With PBE+D3(BJ), we obtain for aluminum indium gallium oxide (Al₂InGaO₆) (R3, no. 146) (at 6 gigapascals) a volume of 9.8 Å³/atom.
With HSE06@PBE, we obtain for W₂Mo₂Se₇Te (Pm, no. 6) (-0.75% isotropic strain within the (100) plane) a theoretical band gap of 1.34 eV.
Calculations on strontium titanium manganese oxide (Sr₂TiMnO₆) (P4/mmm, no. 123) with WC (remark: not the ground state; doubtful: it includes the strain energy of another functional's geometry) yield an energy of formation of -3.04 eV/atom.
With GGA-PBE, we obtain for scandium gallium nitride (ScGaN₂) (Pna2₁, no. 33) a volume of 13.1 Å³/atom.
Calculations on CdAlS₂Cl (P2/m, no. 10) with DFT-LDA yield a density of 3.679 g/cm³, a mean distance to the nearest neighbour of 2.417 Å, a lattice constant a of 4.187 Å, a lattice constant b of 3.423 Å, a lattice constant c of 7.662 Å and a β of the conventional cell of 100.8 °.
Calculations on lead titanium oxide (PbTiO₃) (Pm3̄m, no. 221) with DFT-LDA yield a volume of 11.7 Å³/atom. As measured, PbTiO3 (P4mm) has a volume of 12.62 Å³/atom (298 K, diffraction).
Calculations on the Fe-Co-Pd compound FeCo₂Pd₄ (R3̄m, no. 166) with EAM (force field) yield a volume of 13.5 Å³/atom.
With r²SCAN, we obtain for CsNiCl3 (P63/mmc) (-1.2% uniaxial strain along [0001]) a lattice constant a of 7.230 Å, a lattice constant c of 5.857 Å, a density of 3.732 g/cm³, a mean distance to the nearest neighbour of 2.647 Å, a shortest distance from Cl to its first shell of neighbours of 2.404 Å and a longest distance from Cl to its first shell of neighbours of 2.404 Å. In experiments on unstrained CsNiCl3 (P63/mmc), a = 7.18, c = 5.93 Å (smaller two-molecule cell, electron diffraction).
With DFT-LDA, we obtain for copper zinc aluminum arsenide (CuZnAlAs₂) (Pmmm, no. 47) an energy of formation of 0.16 eV/atom.
Calculations on strontium manganese oxide (Sr₃Mn₂O₈) (R3̄m, no. 166) with PET-OMat-S (machine-learned potential) yield a volume of 14.2 Å³/atom.
Calculations on the Co-Pt-Ni compound CoPt₂Ni (Pmmm, no. 47) with GGA-PBEsol yield a density of states within about 0.2 eV of the Fermi level of 1.177 states/eV per atom, a mean Fermi velocity of 3.151 10⁵ m/s, a spin polarisation near the Fermi level of -47.57 % and a largest spin moment on one atom of 1.885 μB.
With r2SCAN+SOC, we obtain for alpha-CsSnI₃ (remark: doubtful: the gap is so narrow that the bands may be crossed or inverted) a theoretical band gap of 0.13 eV.
With r2SCAN+D3(BJ)-ATM, we obtain for vanadium niobium selenide (VNbSe₄) (P2₁/c, no. 14) a density of states within about 0.4 eV of the Fermi level of 0.431 states/eV per atom, a spin polarisation near the Fermi level of 77.34 % and a largest spin moment on one atom of 1.826 μB.
Calculations on LiLaGeP₂ (Pmmm, no. 47) with GGA-PBE yield a volume of 19.6 Å³/atom.
With GGA-PBE, we obtain for holmium manganese arsenide (HoMn₄As₁₂) (Im3̄, no. 204) a volume of 17.8 Å³/atom.
With GGA-PBEsol, we obtain for PbZnSeTe (R3m, no. 160) a density of 7.848 g/cm³, a mean distance to the nearest neighbour of 2.838 Å, a lattice constant a of 4.130 Å, a lattice constant c of 20.59 Å and a mean distance from the Zn site to its 6 nearest neighbours of 2.785 Å.
Calculations on bismuth iron aluminum oxide (BiFe₂AlO₆) (R3, no. 146) (+1.2% [11̄00]/[0001] shear strain) with MACE-MPA-0 (machine-learned potential) yield an energy relative to the unstrained cell of 0.284 meV/atom and a shear stress of 0.655 GPa.
With HSEsol, we obtain for zinc selenide (ZnSe₂) (Pa3̄, no. 205) (fixed CdSe₂ cell) a theoretical smallest direct gap of 1.437 eV.
With GGA-PBEsol, we obtain for strontium hafnium titanium oxide (Sr₂HfTiO₆) (Amm2, no. 38) (ε = +2.4% along [100], all other strain components zero) a mean electron mass of 3.00 m_e.
Calculations on a two-dimensional structure of tin oxide (SnO) (in-plane ε_xx = ε_yy = +2%) with GGA-PBE yield a lowest optical phonon at the zone centre (negative if imaginary) of 99.22 cm⁻¹.
Calculations on Ga₃Al₃N₄Sb₂ (P3m1, no. 156) with rev-vdW-DF2 yield a volume of 15.7 Å³/atom.
With vdW-DF2, we obtain for Cd₈S₇Se (P3m1, no. 156) a hole mass (harmonic mean over directions) of 0.325 m_e.
Calculations on barium strontium titanium oxide (BaSrTi₂O₆) (P4/mmm, no. 123) (fixed BaSrHf₂O₆ cell) with GGA-PBE yield a theoretical band gap of 1.50 eV. When Ba0.5Sr0.5TiO3 (alloy, Pm-3m) is measured, the optical gap is 3.05 eV (film, spin-coated at 5500 rpm on Si, annealed at 850 C, Tauc plot from reflectance).
With optB88-vdW, we obtain for baddeleyite-type HfO₂ an energy of formation of -3.97 eV/atom. In experiments on it, the formation enthalpy is -1145 kJ/mol, or -3.955 eV/atom (298 K, Barin thermochemical tables).